Simulation summary

Calculations on SnGeSi$_6$O$_{16}$ (C2/m) with LDA (remark: doubtful: it includes the strain energy of another functional's geometry) yield an energy of mixing from GeSi3O8 and SnSi3O8 in the P2/m structure of 5.952 meV/atom.
With r2SCAN, we obtain for a (11$\bar{2}$0)-oriented surface of GaInN$_2$ (R$\bar{3}$m) (6.3 Å thick film) a work function of 4.76 eV.
Calculations on a free-standing 2D crystal of SbInSeTe$_2$ with HSE06 (remark: doubtful) yield an ionization energy of 5.24 eV.
Calculations on the (11-20) surface of NiAs-type TiAs (P63/mmc) (5.4 Å film) with PBE (remark: doubtful: it includes the strain energy of another functional's geometry) yield a surface energy of 1.48 J/m2.
With HSE06@PBE, we obtain for GeSiP$_2$ (Cm) a computed band gap of 0.81 eV.
Calculations on Al$_3$GaIn$_2$Sb$_6$ (C2) with PET-OMat-S+D3(BJ) (machine-learned potential) yield a longitudinal speed of sound in a polycrystal of 4.000 km/s, a transverse speed of sound in a polycrystal of 2.201 km/s and an elastic Debye temperature of 232.7 K.
With PET-OMat-S (machine-learned potential), we obtain for the Zn$_{\mathrm{Pd}}$ defect in fcc palladium (substitution level 1/27) a substitution energy of -1.46 eV.
Calculations on Pt4SSe7 (Pm) with PBE+D3(BJ) yield a lattice constant a of 4.816 Å, a lattice constant b of 7.492 Å, a lattice constant c of 6.491 Å, a density of 9.678 g/cm³, a mean distance to the nearest neighbour of 2.486 Å and a β of the conventional cell of 90.03 °.
Calculations on a (11$\bar{2}$0)-oriented surface of In$_2$SrP$_2$ (P6$_3$/mmc) (6.1 Å thick film) with PBE yield a work function of 3.65 eV.
Calculations on the Na$_{\mathrm{Mg}}$[0] defect in Mg$_2$NaKAs$_2$ (P4mm) (24-atom supercell, elemental reference states) with PBEsol yield a formation energy of 1.51 eV.
With PBE+D3(BJ), we obtain for the Cd$_{\mathrm{Al}}$ defect (site 2 of 3) in Al$_3$Ga$_5$Se$_8$ (P3m1) (16.7% Cd-doped) a lattice constant a of 3.767 Å, a lattice constant c of 31.96 Å, a mean distance from the doped site to its 4 nearest neighbours of 2.621 Å and a change in volume per atom of 0.309 %.
With r2SCAN, we obtain for the V$_{\mathrm{In}}$[0] defect (site 2 of 3) in Al$_2$In$_3$As$_4$Sb (Cm) (30 atoms/cell) a computed gap between filled and empty levels of 0.000 eV.
Calculations on a (11$\bar{2}$0)-oriented surface of NbTaLi$_2$O$_6$ (R$\bar{3}$) (10.3 Å thick film) with HSE06@PBE yield a computed band gap of 5.06 eV.
With SevenNet-l3i5 (machine-learned potential), we obtain for ScAlO$_3$ (scandium orthoaluminate) (R3c) a volume of 10.0 Å³/atom. In experiments on ScAlO3 (Pnma), the volume is 9.30 Å³/atom (293 K, diffraction).
Calculations on B1 yttrium monoselenide with PBE yield a density of states within about 0.2 eV of the Fermi level of 0.475 states/eV per atom and a mean Fermi velocity of 8.878 10⁵ m/s.
Calculations on a (010)-oriented surface of AlGa$_4$As$_5$ (Cm) (8.2 Å thick film) with PBE yield a mean distance to the nearest neighbour of 2.474 Å, a distance between the film's outermost nuclei of 6.640 Å and a shortest distance between two atoms of 2.449 Å.
With HSE06@PBE, we obtain for the W$_{\mathrm{Mo}}$ defect (next to 2 S and 4 Se) in Mo$_2$S$_3$Se (Imm2) (substitution level 1/8) a computed widest gap near the Fermi level of 1.225 eV and a computed gap between filled and empty levels of 1.225 eV. As measured, Mo2S3Se (alloy, P63/mmc) has an optical gap of 1.79 eV (1 layer, photoluminescence).
Calculations on a (11$\bar{2}$0)-oriented surface of PdTeSe (P3m1) (3.9 Å thick film) with r2SCAN yield an ionization energy of 4.79 eV.
Calculations on Ga3Al2P3As2 (R3m) with PET-OMat-S (machine-learned potential) yield a volume of 22.0 Å³/atom.
Calculations on vanadium replacing W in Mo$_2$WSi$_6$ (C222) (substitution level 1/4) with r2SCAN yield a lattice constant a of 4.587 Å, a lattice constant b of 7.947 Å, a lattice constant c of 6.548 Å, a mean distance from the doped site to its 10 nearest neighbours of 2.576 Å and a change in volume per atom of -0.538 %.
With PBEsol, we obtain for AgCuIn6 (C2/m) a lattice constant a of 12.85 Å, a lattice constant b of 4.266 Å, a lattice constant c of 9.196 Å, a density of 7.751 g/cm³, a mean distance to the nearest neighbour of 2.721 Å and a β of the conventional cell of 133.0 °.
Calculations on a (100)-oriented surface of Mg$_6$SiSnGe (Imm2) (4.6 Å thick film) with PBEsol (remark: doubtful: it includes the strain energy of another functional's geometry) yield a surface energy of 0.69 J/m2.
Calculations on calcite-type iron(III) borate with PBE yield a lattice constant a of 4.660 Å and a lattice constant c of 14.62 Å. When it is measured, a = 4.626, c = 14.493 Å (rhombohedral calcite structure, single crystal).
Calculations on SnSi$_3$ (R3m) with PBEsol (remark: doubtful: the gap is so narrow that the bands may be crossed or inverted) yield a computed smallest direct gap of 0.344 eV.
With r2SCAN, we obtain for the (001) surface of Hf2TiC3 (I4/mmm) (13.5 Å film) a density of states within about 0.2 eV of the Fermi level of 0.131 states/eV per atom.
Calculations on BiSb$_3$Se$_3$Te$_3$ (Pm) with PBE+D3(BJ) (remark: doubtful: the gap is so narrow that the bands may be inverted) yield a mean electron effective mass of 0.11 m_e.
With RPBE, we obtain for the F$_{\mathrm{O}}$ defect (site 2 of 4) in Hf$_3$Sr$_2$BaO$_9$ (P4/mmm) (substitution level 1/18) (remark: doubtful: it includes the strain energy of another functional's geometry) a substitution energy of 1.31 eV.
Calculations on a sheet of Sn2Ge2TeSe7 with LDA (remark: doubtful: it includes the strain energy of another functional's geometry) yield a formation energy of -0.12 eV/atom.
Calculations on a thin (001)-oriented layer of HfO$_2$ (hafnium dioxide) (~10 Å thick) with PBEsol yield an electron affinity of 2.41 eV.
With PBEsol, we obtain for a (0001)-oriented surface of C40 vanadium disilicide (P6$_4$22) (6.3 Å thick film) a net magnetic moment of 0.28 μB/atom.
Calculations on a sheet of CrOCl (Pmmn) (2 layers) with PBEsol+U yield an ionization energy of 6.62 eV.
With PBE, we obtain for a (10$\bar{1}$1)-oriented surface of CuPt (R$\bar{3}$m) (4.6 Å thick film) a work function of 5.46 eV.